Ba3NiRu2O9 in P63/mmc
functional: r²SCAN
magnetic moment per atom: 0.00 Bohr magnetons per atom

demicheleite-(Br) (bismuth sulfobromide)
functional: r2SCAN+D3
formation energy: -0.65 eV/atom
measured: formation enthalpy = -168.2 kJ/mol, or -0.5811 eV/atom (powder, 298 K, decomposition pressure measurements)

NbNi2B2C in I4/mmm
functional: GGA-PBE
formation energy: -0.15 eV/atom

TiRhSn in F-43m
functional: r²SCAN
magnetic moment per atom: 0.33 Bohr magnetons per atom